a Pourbaix diagram (r²SCAN, with tabulated energies of ions and oxides) gives FeCo3P4 (Pmc21) (pH: 0) a ΔG_pbx (pH 0, 0 V) of 1.17 eV per atom, a fraction of non-O, non-H atoms dissolved or released as gas at pH 0 and 0 V of 100 % and a volume ratio of oxygen-containing solid products to the parent phase at pH 0 and 0 V of 0.0.